r2SCAN+U+rVV10 gives TaO(PO₄) [P2₁2₁2₁, no. 19] (non-spin-polarized) a volume of 14.1 Å³/atom. Measurements on TaO(PO4) (P21/c) find a volume of 14.08 Å³/atom (diffraction). DFT-PBEsol predicts that LiPtAl2 [Fm-3m] has a volume of 13.8 Å³/atom. Experiment gives it a volume of 13.44 Å³/atom (diffraction). DFT (r2SCAN) predicts that Sc₂CoP [Amm2, no. 38] has a volume of 16.7 Å³/atom. DFT (r2SCAN) gives PrSi [Pnma, no. 62] a volume of 24.8 Å³/atom.